DFT results

At the HSE06 level, Pb$_4$Se$_4$SnTe(010) surface in Cm (4.3 Å slab) shows an E$_{vac}$ − E$_{VBM}$ of 4.96 eV.

According to r²SCAN, ordered Ge$_{0.25}$Si$_{0.75}$(100) surface in P$\bar{4}$m2 (13.6 Å layer with hydrogen surface passivation) has an E$_{vac}$ − E$_{VBM}$ of 4.66 eV.

According to HSE06, the (001) surface of HgPb2Br4 in C2/m (21.7 Å film) has an E$_{vac}$ − E$_{VBM}$ of 6.95 eV.

According to HISS, copper incorporated on the platinum sublattice (Cu$_{Pt}$) (next to 6 S) in a sheet of Pt$_3$S$_5$Se (1/9 substitution) (remark: doubtful) has an E$_{vac}$ − E$_{VBM}$ of 6.76 eV.

At the PBEsol level, half-Heusler GeNiTi(110) surface (9.9 Å slab) shows an E$_{vac}$ − E$_{VBM}$ of 4.24 eV.

According to r²SCAN, a freestanding sheet of AlB$_2$N$_3$ in P6$_3$/mcm (N = 3 layers) has an E$_{vac}$ − E$_{VBM}$ of 5.53 eV.

According to TASK, the (10-10) surface of KRhSe2 in P-3m1 (16.5 Å film) has an E$_{vac}$ − E$_{VBM}$ of 2.81 eV.

At the PBEsol level, ordered Li$_2$S$_{0.5}$Se$_{0.5}$(101) surface in P4/mmm (16.7 Å slab) shows an E$_{vac}$ − E$_{VBM}$ of 4.51 eV.

At the vdW-DF3-opt2 level, IrNaS$_2$(10$\bar{1}$0) surface in P$\bar{3}$m1 (15.7 Å slab) shows an E$_{vac}$ − E$_{VBM}$ of 4.66 eV.

At the HSE06 level, BiKS$_2$(11$\bar{2}$0) surface in P$\bar{3}$m1 (8.1 Å slab) shows an E$_{vac}$ − E$_{VBM}$ of 4.96 eV.

At the HSE06 level, H$_3$NaO$_3$Zn(100) surface in P4$_2$bc (10.7 Å slab) shows an E$_{vac}$ − E$_{VBM}$ of 6.54 eV.

According to BEEF-vdW, AuBiSr(110) surface in F$\bar{4}$3m (5.0 Å slab) has an E$_{vac}$ − E$_{VBM}$ of 3.08 eV.

At the HISS level, ordered AgIn$_{0.5}$Ga$_{0.5}$Te$_2$(100) surface in I$\bar{4}$2m (15.7 Å slab) shows an E$_{vac}$ − E$_{VBM}$ of 5.18 eV.

According to LDA, a freestanding sheet of Cl$_6$Na$_2$Pd in R$\bar{3}$ (N = 4 layers) has an E$_{vac}$ − E$_{VBM}$ of 7.86 eV.

According to HSE06, the (100) surface of CsCdInP2 in C2/m (6.8 Å film) has an E$_{vac}$ − E$_{VBM}$ of 3.78 eV.

According to PBEsol+D3(BJ), the (001) surface of SrSeO3 in P21/m (12.5 Å film) has an E$_{vac}$ − E$_{VBM}$ of 5.62 eV.

According to r²SCAN, ordered Sn$_{0.5}$Ge$_{0.5}$Se$_{0.5}$Te$_{0.5}$(010) surface in R3m (8.3 Å slab) has an E$_{vac}$ − E$_{VBM}$ of 4.78 eV.

At the WC level, the (010) surface of Cs2HOCl in P21/m (9.3 Å film) shows an E$_{vac}$ − E$_{VBM}$ of 4.68 eV.

According to r²SCAN+D3(BJ)-ATM, the (010) surface of Ca2VO4 in Pbam (13.7 Å film) has an E$_{vac}$ − E$_{VBM}$ of 2.86 eV.

According to HSE06, BiIn$_3$S$_6$(010) surface in P2$_1$/m (5.8 Å slab) has an E$_{vac}$ − E$_{VBM}$ of 6.09 eV.

According to PBEsol+U, double perovskite La$_2$O$_6$TiZn(010) surface (11.2 Å slab) has an E$_{vac}$ − E$_{VBM}$ of 5.72 eV.

Experiment gives S2Zr (P-3m1) an ionisation energy of 6.9 eV (single crystal, (001) face, photoemission threshold). According to r²SCAN, S$_2$Zr(100) surface in P2$_1$/m (4.8 Å slab) has an E$_{vac}$ − E$_{VBM}$ of 6.22 eV.

At the HISS level, a (001) slab of AsRhTe (approx. thickness 12 Å, Bi instead of the outermost As) shows an E$_{vac}$ − E$_{VBM}$ of 4.94 eV.

According to HSE06, ordered In$_{0.25}$Al$_{0.75}$P$_{0.5}$As$_{0.5}$(010) surface in Cm (6.0 Å slab) has an E$_{vac}$ − E$_{VBM}$ of 5.86 eV.

At the BLYP level, the (110) surface of Cs2KIrF6 in Fm-3m (9.6 Å film) shows an E$_{vac}$ − E$_{VBM}$ of 3.58 eV.

According to HSE06, BeS$_2$Zn(010) surface in Pmn2$_1$ (7.2 Å slab) has an E$_{vac}$ − E$_{VBM}$ of 6.64 eV.

According to r²SCAN, AlCuSTe(010) surface in Cc (11.9 Å slab) has an E$_{vac}$ − E$_{VBM}$ of 5.37 eV.

According to N12-SX, the (110) surface of RaO in Fm-3m (4.0 Å film) has an E$_{vac}$ − E$_{VBM}$ of 3.42 eV.

At the LDA level, O$_6$TiZr$_2$(101) surface in P4$_2$/mnm (8.5 Å slab) shows an E$_{vac}$ − E$_{VBM}$ of 8.04 eV.

At the r²SCAN+D3(BJ) level, a freestanding sheet of O$_8$W$_2$Zr in P$\bar{3}$m1 (N = 2 layers) shows an E$_{vac}$ − E$_{VBM}$ of 9.35 eV.

According to vdW-DF-cx, lanthanum incorporated on the yttrium sublattice (La$_{Y}$) in a sheet of I$_3$Y (1/8 substitution) has an E$_{vac}$ − E$_{VBM}$ of 6.59 eV.

At the optB88-vdW level, the (11-20) surface of AuGaS2 in R-3m (3.6 Å film) shows an E$_{vac}$ − E$_{VBM}$ of 6.39 eV.